Cu2ZnSiSe2S2 in Pc
functional: HSE06
theoretical band gap: 2.59 eV

LiErO2 in P21/c
functional: HSE06
remark: 4f levels left out
theoretical band gap: 5.81 eV

Cd3BeSe4 in P-43m
functional: HSE06
theoretical band gap: 2.12 eV

Sc5Al3 in C2/m
functional: r2SCAN
theoretical band gap: 0.00 eV

zinc silicate in Pbca
functional: r²SCANh
theoretical band gap: 4.34 eV
experiment: Zn2SiO4 (willemite, R-3): band gap 5.4 eV

LaIr6B4 in P6/mmm
functional: r2SCAN
theoretical band gap: 0.00 eV

Ti3GeO8 in Cmmm
functional: HSE06
theoretical band gap: 3.14 eV

Mg2Ga2Te5 in P-3m1
functional: HSE06
theoretical band gap: 0.76 eV

AuInSe2 in Cc
functional: r2SCAN
theoretical band gap: 1.74 eV

Ca3(AsO4)2 in P21/c
functional: r²SCAN+rVV10
theoretical band gap: 4.32 eV

TeO3 in R-3c
functional: HSE06
theoretical band gap: 3.02 eV
experiment: band gap 3.25 eV (VF3-type rhombohedral (phase I, beta-TeO3), powder)

BaAg2GeS4 in I222
functional: HSE06
theoretical band gap: 1.63 eV
experiment: BaAg2GeS4 (I-42m): band gap 2.02 eV (powder, UV-Vis-NIR diffuse reflectance)